Simulation summary

compound & space group & system & method & remark & highest phonon wavenumber at q = 0 (without LO–TO splitting) [cm-1] & experiment \\
\hline
ruthenium diselenide & C2/m, monoclinic & +3.6% shear strain between [001] and [010] & r²SCAN+D3(BJ) & without LO-TO splitting & 326 & - \\
Ca2BiCl & R-3m, rhombohedral & - & DFT (PBEsol) & without LO-TO splitting & 195 & - \\
BaTiO3 & Amm2 & +0.75% shear strain between [001] and [010] & DFT (PBEsol) & without LO-TO splitting & 519 & unstrained BaTiO3 (Amm2): highest zone-centre phonon 532 cm⁻¹ (Raman scattering) \\
CaCuAl & P-6m2 & - & PET-OMat-S (machine-learned potential) & doubtful: it relaxed to a cell whose proportions differ from the given one's by over 8%; without LO-TO splitting & 257 & - \\
rock-salt aluminum monophosphide & - & - & HISS & without LO-TO splitting & 212 & AlP (zincblende, F-43m): zone-centre TO phonon 439.4 cm⁻¹ (single crystal) \\
Ba3P2O2Se6 & P-3m1 & +1.5% biaxial strain in the (0001) plane, other dimensions held & DFT (PBEsol) & without LO-TO splitting & 1052 & - \\
SrCaGa & P4/nmm, tetragonal & - & HSEsol & without LO-TO splitting & 215 & - \\
ottemannite (ditin trisulfide) & - & +1.5% uniaxial strain along [010], other dimensions held & DFT (PBEsol) & without LO-TO splitting & 307 & - \\
MgHgSe2 & P-4m2, tetragonal & +3.6% biaxial strain in the (001) plane & HSE06 hybrid DFT & without LO-TO splitting & 269 & - \\
MgGdCu2 & Fm-3m, cubic & - & HISS & without LO-TO splitting & 215 & - \\
Ag2ZnPbTe4 & I-4, tetragonal & - & r2SCAN meta-GGA & without LO-TO splitting & 169 & - \\
Mg3Hg3Se2S4 & Cm & on the lattice of Cd3Hg3Se2S4 & PET-MAD-S 1.6 (machine-learned potential) & without LO-TO splitting & 325 & - \\
NbWHfC3 & P3m1 & - & r2SCAN meta-GGA & without LO-TO splitting & 742 & - \\
BeHg3S4 & P-43m, cubic & - & PET-MAD-S 1.6 (machine-learned potential) & without LO-TO splitting & 482 & - \\
Cd5MgS4Se2 & P-3m1, trigonal & - & PET-OMAD-S (machine-learned potential) & without LO-TO splitting & 300 & - \\
Ta2VN3 & Cm, monoclinic & - & PET-OMAD-S (machine-learned potential) & without LO-TO splitting & 655 & - \\
Pb4SiGe5 & Cm & - & r2SCAN meta-GGA & without LO-TO splitting & 351 & - \\
Mo5RuAgAl & Pmm2 & - & PET-OMat-S (machine-learned potential) & without LO-TO splitting & 342 & - \\
Zr2CO & R-3m, rhombohedral & - & DFT (PBEsol) & without LO-TO splitting & 641 & - \\
YCuSe2 & R-3m, rhombohedral & - & optPBE-vdW & without LO-TO splitting & 298 & - \\
Fe6Al3VSi2 & Cmmm, orthorhombic & +1.6% uniaxial strain along [001] & HSE06 hybrid DFT & without LO-TO splitting & 418 & - \\
ZrTa2Ge2Si4 & C222, orthorhombic & - & DFT (PBEsol) & without LO-TO splitting & 392 & - \\
CsK2AsO4 & I-42m, tetragonal & at 5 GPa & r2SCAN meta-GGA & without LO-TO splitting & 819 & - \\
Ti3MoIr2 & Cmmm & -0.5% biaxial strain in the (001) plane & r2SCAN meta-GGA & without LO-TO splitting & 299 & - \\
ZnCu7 & Fm-3m, cubic & - & DFT (PBEsol) & without LO-TO splitting & 258 & - \\
gallium monobromide & C2/m, monoclinic & on the lattice of GaCl & rVV10 & without LO-TO splitting & 304 & - \\
Cd3Hg5S6Se2 & P3m1, trigonal & - & DFT (PBEsol) & without LO-TO splitting & 285 & - \\
Ta2NbSnS8 & Pmm2 & on the lattice of Ta2NbVS8 & rVV10 & without LO-TO splitting & 379 & - \\
PbAl2Si2O8 & P-3, trigonal & - & MACE-MPA-0 (machine-learned potential) & without LO-TO splitting & 1132 & - \\
Ca10MgCd & I4/mmm, tetragonal & - & r2SCAN meta-GGA & without LO-TO splitting & 206 & - \\
InGa6P5As2 & R3m & -0.75% uniaxial strain along [11-20] & DFT (PBEsol) & without LO-TO splitting & 375 & - \\
CuAu-ordered copper indium disulfide & P-4m2, tetragonal & - & BEEF-vdW & without LO-TO splitting & 281 & CuInS2 (I-42d): highest zone-centre phonon 328 cm⁻¹ (infrared spectroscopy) \\